Simulation summary

HSE06 with independent particles gives antiperovskite Sr3GeO [Pnma, orthorhombic] (wavelength: 589) a linear absorption coefficient at a wavelength of 589 nm from HSE06 hybrid-functional bands of 22.83 per μm and an electronic contribution to the relative permittivity from HSE06 bands at the independent-particle level of 10.60.
In experiments on BaSn2S3 (P21/m), the volume is 26.70 Å³/atom (diffraction). r2SCAN+rVV10 gives monoclinic BaSn2S3 [P21/m, monoclinic] a V/N of 26.9 Å^3/atom.
r2SCAN+U, with HSE06's ε∞ predicts that wolframite-type MnMoO4 [P2/c] has a highest zone-centre vibrational frequency including the LO shift of 875 cm^-1 and a zero-frequency birefringence of 1.10.
r2SCAN gives orthorhombic ordered Mg0.5Zn0.5O [Pna21, orthorhombic] (temperature: 300) a largest eigenvalue of κ_lat (r2SCAN, phonon BTE, T = 300 K) of 26.99 W/(m K), a κ_L (avg., isotopically pure, 300 K, r2SCAN-BTE) of 26.36 W/(m K), a four-phonon (4ph) share of scattering among the phonons responsible for heat transport at 300 K from the Peierls–Boltzmann equation in r2SCAN of 5.3 %, a phonon MFP at 50% of cumulative κ_L at 300 K from the Boltzmann transport equation with r2SCAN of 157.4 nm, a r2SCAN phonon thermal conductivity in the a direction at 300 K from Boltzmann transport theory of 23.59 W/(m K) and a lattice contribution to the thermal conductivity along b at 300 K (Boltzmann transport, r2SCAN meta-GGA) of 24.30 W/(m K).
r2SCAN predicts that Ba2Nb5O9 [P4/mmm] has a magnetic moment per atom of 0.00 μB/atom.
r2SCAN predicts that the (01-12) trigonal Lu2O2S surface [P-3m1, trigonal] has a surface formation energy of 1.12 J m-2.
perturbation theory (r2SCAN) predicts that monoclinic Mg2NbN3 [P21/c, monoclinic] (temperature: 600, bands: hse06, carriers: holes, doping: 19) has an electronic dielectric constant supplied to AMSET of 7.5.
HSE06 predicts that monoclinic Ga2Ge2O7 [C2/c, monoclinic] (remark: without LO-TO splitting) has a maximum zone-center phonon frequency (no LO-TO splitting) of 950 cm^-1.
Boltzmann equation in r2SCAN+U gives orthorhombic CsMgVF6 [Imma, orthorhombic] (remark: without scattering by spins) a κ_lat anisotropy (most conductive over least conductive direction) at T = 300 K calculated with r2SCAN+U of 1.3, a lattice thermal conductivity along the least conductive direction at 300 K (r2SCAN+U) of 1.45 W/(m K) and an average lattice thermal conductivity at 300 K from the Boltzmann transport equation with r2SCAN+U of 1.65 W/(m K).
r2SCAN gives orthorhombic BaCu3Ga2 [Cmmm, orthorhombic] a formation energy per atom of -0.15 eV/atom.
HSE06 gives gamma-Ca2SiO4 [Pnma, orthorhombic] (temperature: 300) a lattice thermal conductivity along the c axis at 300 K (BTE, HSE06) of 8.30 W/(m K).
r2SCAN predicts that the (100) C15 Laves phase BaPt2 surface has a surface formation energy of 0.94 J m-2.
Boltzmann equation in r2SCAN+U predicts that monoclinic La2MnTiO6 [P21/c, monoclinic] (remark: without scattering by spins) has a κ_lat anisotropy (most conductive over least conductive direction) at T = 300 K calculated with r2SCAN+U of 1.37, a lattice thermal conductivity along the least conductive direction at 300 K (r2SCAN+U) of 2.82 W/(m K) and an average lattice thermal conductivity at 300 K from the Boltzmann transport equation with r2SCAN+U of 3.44 W/(m K).
As measured, Sr2FeMoO6 (I4/m) has a saturation magnetisation of 0.25 T (298 K). r2SCAN predicts that cubic Sr2FeMoO6 has a maximum local moment m_max of 3.74 Bohr magnetons, a saturation magnetic polarisation J_s of 0.38 T, a magnitude of the spin polarization at the Fermi level of 100 % and a min(E_non-FM) − E_FM of 17 meV per magnetic atom.
r2SCAN+U gives triclinic Li2FeW2O8 [P-1, triclinic] a V/N of 10.6 Å^3/atom.
r2SCAN+rVV10 predicts that the (001) monoclinic Cu2MgSiSe3S surface [Cm, monoclinic] has a surface formation energy of 0.49 J m-2.
r2SCAN predicts that the (110) Heusler Fe2TiSn surface [Fm-3m, cubic] has a WF of 4.46 eV.
r2SCAN predicts that La2Bi2O7 [Fd-3m] has a formation energy per atom of -2.30 eV/atom.
r2SCAN gives triclinic Hf3ZrN [P-1, triclinic] a V/N of 18.7 Å^3/atom.
r2SCAN gives orthorhombic BaHoAgSe3 [Cmcm, orthorhombic] (temperature: 300, carriers: holes, doping: 19) an AMSET p-type PF_best/PF_worst at 300 K and the optimal doping for the best axis of 1.9, a p-type zT_max at 300 K for an assumed κ_lat of 0.17, a deformation potential E_def of the valence band of 1.5 eV and an electronic dielectric constant supplied to AMSET of 6.6.
r2SCAN predicts that cubic LiHf3H8 [Pm-3m, cubic] has a formation energy per atom of -0.53 eV/atom.
r2SCAN+rVV10 predicts that hexagonal ZnTe [P63mc, hexagonal] has a largest eigenvalue of κ_lat (r2SCAN, phonon BTE, T = 300 K) of 17.22 W/(m K).
r2SCAN+U gives triclinic NaCa3MgFeSi4O14 [P1, triclinic] (remark: the magnetic order is undecided) a magnetic moment per atom of 0.21 μB/atom.
In experiments on TiCr2 (C14, P63/mmc), the bulk modulus is 159 GPa. r2SCAN+rVV10 predicts that α-TiCr2 has a bulk elastic modulus of 216 GPa.